First-principles data

In the lab, GeSe (Pnma) shows a smallest direct gap of 1.52 eV (nanostructure, 4 layers, diffuse reflectance).
Task: estimate the PBE0@PBE result for a freestanding sheet of α-GeSe (3 layers).
Answer: computed smallest direct gap 2.017 eV

Task: estimate the GGA-PBEsol result for a neutral C-site vacancy (V_C) (next to 1 Si and 3 W) in WSiC2 [#156] (32-atom cell).
Answer: density of states within about 0.4 eV of the Fermi level 0.334 states/eV per atom

Task: estimate the PBE+D3(BJ) result for a P-for-Se substitution (P_Se) in ZrHfS3Se [#156] (1 in 4).
Answer: lattice constant a 3.630 Å, lattice constant c 11.49 Å, mean distance from the doped site to its 3 nearest neighbours 2.575 Å and change in volume per atom -2.036 %

Task: estimate the PBE+D3(BJ) result for a Mo-for-W substitution (Mo_W) (next to 6 S) in WSSe [#187] (1 in 8).
Answer: lattice constant a 3.215 Å, lattice constant c 12.45 Å, mean distance from the doped site to its 6 nearest neighbours 2.420 Å and change in volume per atom -0.080 %

Q: What does GGA-PBEsol give for a (010)-oriented Ga2InPSb2 surface [#44] (6.4 Å film)?
A: The computed band gap is 0.00 eV.

Q: What does optB88-vdW give for a (100)-oriented ZnMgF4 surface [#65] (6.5 Å film)?
A: The computed smallest direct gap is 4.838 eV.

Q: What does r²SCAN+D3(BJ) give for ZrTaS4 [#10]?
A: The density of states within about 0.4 eV of the Fermi level is 0.364 states/eV per atom.

Q: What does GGA-PBE give for a neutral B-site vacancy (V_B) in FeB-type TiB (32-atom cell, Ti-rich)?
A: The formation energy is 1.64 eV.

Q: What does SevenNet-l3i5 (machine-learned potential) give for Nb3TaN4 [#187]?
A: The volume is 10.9 Å³ per atom.

Q: What does HSE give for sinoite (Si2N2O)?
A: The computed smallest direct gap is 6.449 eV.

Q: What does PW91 give for a (100)-oriented Cu4Ni surface [#12] (7.1 Å film)?
A: The work function is 4.49 eV.

Q: What does HSE give for a (100)-oriented alpha-CdSO4 surface [#31] (6.6 Å film)?
A: The ionization potential is 8.88 eV.

Task: estimate the vdW-DF-cx result for ZrHf2S4Se2 [#12].
Answer: hole mass (harmonic mean over directions) 0.417 m_e

Task: estimate the GGA-PBEsol result for a freestanding sheet of As2SeS2.
Answer: ionization potential 5.72 eV

Q: What does GGA-PBE give for RhCoSc [#74] (remark: doubtful)?
A: The lattice constant a is 4.817 Å, the lattice constant b is 5.246 Å and the lattice constant c is 7.125 Å.

Task: estimate the HSE06@PBE result for a freestanding sheet of Ga2SeS [#156] (2 layers).
Answer: ionization potential 6.04 eV